GePdPtSi3V6 (Pm) was studied in GGA-PBEsol, where its density of electronic states g(E) within roughly 0.4 eV on either side of the Fermi level equals 0.746 states/eV per atom and its ΔE_mix vs. Pm PtPdV6Si4 and Pm PtPdV6Ge4 equals 5.258 meV atom⁻¹. Within GGA-PBEsol, AsHf2Mo2Si15W4 (Amm2) is found to have a density of electronic states g(E) within roughly 0.4 eV on either side of the Fermi level of 0.278 states/eV per atom. Within LDA+U, Ge substituting for Si in HoMn2Si2 (I4/mmm) (25% Ge) is found to have a density of electronic states g(E) within roughly 0.4 eV on either side of the Fermi level of 0.705 states/eV per atom, a spin polarization P close to the Fermi level of -1.56 %, a net magnetic moment of the simulation cell (spin only) of 14.35 μ_B and a largest on-site spin moment of 3.938 μ_B. Within r²SCAN, gold incorporated on the tungsten sublattice in ω-tungsten diboride (substituted fraction x = 1/16) is found to have a density of electronic states g(E) within roughly 0.4 eV on either side of the Fermi level of 0.255 states/eV per atom. W substituting for Zr (16-fold site) in Zr4CuN2 (P21/m) (1 in 16) was studied in r²SCAN+rVV10, where its density of electronic states g(E) within roughly 0.4 eV on either side of the Fermi level equals 0.409 states/eV per atom. Within r²SCAN+SOC, FeSi (Pm-3m) (remark: doubtful) is found to have a density of electronic states g(E) within roughly 0.4 eV on either side of the Fermi level of 0.497 states/eV per atom. A neutral copper vacancy (16-fold site) in Cu5U (F-43m) (24-atom simulation cell) was studied in GGA-PBEsol, where its density of electronic states g(E) within roughly 0.4 eV on either side of the Fermi level equals 1.500 states/eV per atom, its spin polarization P close to the Fermi level equals 65.10 % and its largest on-site spin moment equals 1.532 μ_B. A neutral interstitial oxygen atom in Ba6N2P (P-1) (36-atom simulation cell) was studied in HSE, where its density of electronic states g(E) within roughly 0.4 eV on either side of the Fermi level equals 0.318 states/eV per atom. filled skutterudite NdOs4P12 was studied in r²SCAN, where its density of electronic states g(E) within roughly 0.4 eV on either side of the Fermi level equals 0.419 states/eV per atom, its spin polarization P close to the Fermi level equals -0.99 % and its largest on-site spin moment equals 2.810 μ_B. Within r²SCAN+D3(BJ), a neutral interstitial hydrogen atom in TiTe2 (titanium ditelluride) (P63mc) (24-atom simulation cell) is found to have a density of electronic states g(E) within roughly 0.4 eV on either side of the Fermi level of 0.428 states/eV per atom. Within r²SCAN, Ca2GeZn3 (Pmc21) is found to have a density of electronic states g(E) within roughly 0.4 eV on either side of the Fermi level of 0.331 states/eV per atom. Within HSE, rock-salt MnN (Fm-3m) (remark: not the ground state) is found to have a density of electronic states g(E) within roughly 0.4 eV on either side of the Fermi level of 0.243 states/eV per atom, a spin polarization P close to the Fermi level of 84.50 % and a largest on-site spin moment of 3.869 μ_B. Experiment gives MnN (theta-MnN, tetragonally distorted NaCl type, I4/mmm) an ordered moment of 3.3 μB (for Mn, 300 K, neutron powder diffraction). Within GGA-PBEsol, nickel incorporated on the iron sublattice in D019 Fe3Ge (8.33% Ni-doped) is found to have a density of electronic states g(E) within roughly 0.4 eV on either side of the Fermi level of 0.868 states/eV per atom, a spin polarization P close to the Fermi level of -25.52 %, a net magnetic moment of the simulation cell (spin only) of 22.77 μ_B and a largest on-site spin moment of 2.152 μ_B. Within SCAN+rVV10, platinum incorporated on the vanadium sublattice in A15 PdV3 (substituted fraction x = 1/24) is found to have a density of electronic states g(E) within roughly 0.4 eV on either side of the Fermi level of 1.153 states/eV per atom. Within optPBE-vdW, the (010) facet of Pd3Ti2 (Cmcm) (film thickness 7.0 Å) is found to have a density of electronic states g(E) within roughly 0.4 eV on either side of the Fermi level of 1.038 states/eV per atom. BaSrMg5Ag5 (Pmmm) was studied in r²SCAN, where its density of electronic states g(E) within roughly 0.4 eV on either side of the Fermi level equals 0.496 states/eV per atom and its ΔE_mix vs. Pmmm Sr2Mg5Ag5 and Pmmm Ba2Mg5Ag5 equals 0.451 meV atom⁻¹. Within r²SCAN+SOC, bismuth incorporated on the tin sublattice in Cu2Sn (P4/nmm) (substituted fraction x = 1/8) is found to have a density of electronic states g(E) within roughly 0.4 eV on either side of the Fermi level of 0.310 states/eV per atom. Mo substituting for Al in NiAl2O4 (I41/amd) (1 in 8) was studied in DFT-LDA (remark: doubtful), where its density of electronic states g(E) within roughly 0.4 eV on either side of the Fermi level equals 0.487 states/eV per atom, its spin polarization P close to the Fermi level equals -98.24 %, its net magnetic moment of the simulation cell (spin only) equals 5 μ_B and its largest on-site spin moment equals 1.453 μ_B. Sodium incorporated on the lanthanum sublattice in T′-phase lanthanum cuprate (substituted fraction x = 1/10) was studied in GGA-PBEsol, where its density of electronic states g(E) within roughly 0.4 eV on either side of the Fermi level equals 0.702 states/eV per atom. Within GGA-PBEsol, Sr2Mg2ZnAu3Ga4 (Cm) is found to have a density of electronic states g(E) within roughly 0.4 eV on either side of the Fermi level of 0.363 states/eV per atom and a ΔE_mix vs. P-3m1 SrMgZn2Ga2 and P-3m1 SrMgAu2Ga2 of 0.672 meV atom⁻¹. Within r²SCAN, Li substituting for Ga in Cu7GaSi2 (I4/mmm) (1 in 5) is found to have a density of electronic states g(E) within roughly 0.4 eV on either side of the Fermi level of 0.284 states/eV per atom. Mn2Fe4CoNiPd4 (Pmm2) was studied in r²SCAN (remark: doubtful: it relaxed to a cell whose proportions differ from the given one's by over 8%), where its density of electronic states g(E) within roughly 0.4 eV on either side of the Fermi level equals 0.684 states/eV per atom, its spin polarization P close to the Fermi level equals -61.29 % and its largest on-site spin moment equals 3.994 μ_B. Within TM, O4PtRu (P21/c) is found to have a density of electronic states g(E) within roughly 0.4 eV on either side of the Fermi level of 0.466 states/eV per atom. Within HSE, magnesium incorporated on the indium sublattice (12-fold site) in FeIn5La (P4/mmm) (substituted fraction x = 1/20) (remark: not the ground state; doubtful: the cells may be in different spin or electronic states, so their differences needn't come from the stated change) is found to have a density of electronic states g(E) within roughly 0.4 eV on either side of the Fermi level of 0.401 states/eV per atom, a spin polarization P close to the Fermi level of -3.60 %, a net magnetic moment of the simulation cell (spin only) of 10.33 μ_B and a largest on-site spin moment of 2.973 μ_B. Within r²SCAN+rVV10, Cu6Ni (P-1) is found to have a density of electronic states g(E) within roughly 0.4 eV on either side of the Fermi level of 0.449 states/eV per atom. A neutral germanium vacancy in Ag3GeMg4 (R-3m) (32-atom simulation cell) was studied in HISS, where its density of electronic states g(E) within roughly 0.4 eV on either side of the Fermi level equals 0.256 states/eV per atom. Ni substituting for Pd (next to 2 Cr, 8 Pd and 2 Zn) in CrPd6Zn (Pmmm) (1 in 24) was studied in BEEF-vdW, where its density of electronic states g(E) within roughly 0.4 eV on either side of the Fermi level equals 0.971 states/eV per atom, its spin polarization P close to the Fermi level equals -3.35 % and its largest on-site spin moment equals 2.958 μ_B. Hafnium incorporated on the yttrium sublattice (next to 12 Ir, 1 Y and 3 Zr) in Ir8Y3Zr (Cm) (substituted fraction x = 1/9) was studied in HSE, where its density of electronic states g(E) within roughly 0.4 eV on either side of the Fermi level equals 0.530 states/eV per atom. Within optB88-vdW, a neutral sulfur vacancy (site 7 of 8) in NbS4W (R3m) (36-atom simulation cell) is found to have a density of electronic states g(E) within roughly 0.4 eV on either side of the Fermi level of 0.399 states/eV per atom. Within SOGGA, a neutral Ti vacancy (10-fold site) in Ti3Co5 (Pbam) (32-atom cell) is found to have a density of electronic states g(E) within roughly 0.4 eV on either side of the Fermi level of 1.039 states/eV per atom, a spin polarization P close to the Fermi level of -27.11 %, a net magnetic moment of the simulation cell (spin only) of 11.93 μ_B and a largest on-site spin moment of 1.890 μ_B. Within GGA-PBEsol, gallium incorporated on the germanium sublattice (site 1 of 3) in Fe6Ge6Mn (P6/mmm) (5.56% Ga-doped) is found to have a density of electronic states g(E) within roughly 0.4 eV on either side of the Fermi level of 0.846 states/eV per atom, a spin polarization P close to the Fermi level of -48.51 %, a net magnetic moment of the simulation cell (spin only) of 37.23 μ_B and a largest on-site spin moment of 3.647 μ_B. Within GGA-PBEsol, bismuth incorporated on the aluminum sublattice in D03 AlCu3 (12.5% Bi-doped) is found to have a density of electronic states g(E) within roughly 0.4 eV on either side of the Fermi level of 0.278 states/eV per atom.